First-principles data

| crystal | space group | case | functional | remark | calculated band gap [eV] | experiment |
|---|---|---|---|---|---|---|
| Co4Ga3Ge | Im-3m | - | r²SCAN | - | 0.00 | - |
| ErCuS2 | Pnma | - | HSE | 4f levels left out | 2.63 | - |
| Na3BiZn2O6 | C2/m | - | r²SCAN | - | 1.72 | - |
| BiAl53N54 | R3 | - | r²SCAN | - | 2.72 | - |
| MgBe2Se3 | Cc | - | DD-RSH-CAM with spin-orbit coupling | - | 3.99 | - |
| Re4As5S4 | F-43m | - | r2SCAN+rVV10 | - | 0.00 | - |
| Bi24ScGa7O48 | Cm | - | r2SCANh | - | 3.55 | - |
| Mg3TeO6 | R3 | - | HSE | - | 5.04 | - |
| Na2Sn2Se3 | I2_13 | start: r²SCAN | GW (G0W0 from r2SCAN) | - | 1.52 | - |
| ordered Cd0.25Zn0.75S | P-43m | - | HSE | - | 2.95 | Cd0.25Zn0.75S (alloy, P63mc): band gap = 3.2 eV (film, optical absorption) |
| CaNiF6 | R-3 | - | HSE | - | 4.42 | - |
| Bi5Fe2O12 | C2/m | - | HSE | - | 0.17 | - |